Computed values

Compound, Space group, System, experiment, Functional, Remark, Result
BaSbCl, Cc, +1.5% uniaxial strain along [010], -, SevenNet-0+D3(BJ) (machine-learned potential), doubtful: it relaxed to a cell whose proportions differ from the given one's by over 8%, atomic volume 36.9 Å^3/atom
Ta₂LiNaO₆, R3, +3% uniaxial strain parallel to [11̄00], -, DFT (PBEsol), -, energy difference ΔE with respect to the unstrained lattice 5.660 meV atom⁻¹; σ_uniaxial (tensile > 0) 5.504 GPa
Ti, Fm-3m, -, Ti (P63/mmc): volume 17.66 Å³/atom (diffraction), DFT (r2SCAN), -, atomic volume 17.4 Å^3/atom
AlAgPt₂Ta₁₂, P2/m, -, -, DFT (PBE), -, mass density 15.88 g/cm^3; nearest-neighbor distance averaged over all atoms 2.664 angstrom; unit-cell parameter a 7.362 angstrom; lattice parameter b 5.197 angstrom; lattice constant c 7.368 angstrom; β (conventional cell) 90.16 deg
ZnCu₂, I4/mmm, in the Ag₂Zn lattice, -, DFT (PBE), doubtful, nearest-neighbor distance averaged over all atoms 2.793 angstrom
TiHf₂O₆, P3̄m1, in the Hf₂ZrO₆ lattice, -, DFT (PBEsol), -, hole effective mass (harmonic mean over directions) 0.700 m_0
Ga₂SeS, -, 2D form, -, PET-MAD-S 1.6 (machine-learned potential), -, average in-plane Young's modulus Y_2D 78.37 N/m
Sn₂PbSrO₆, P4/mmm, -, -, DFT (PBE), -, theoretical minimum direct band gap 1.903 eV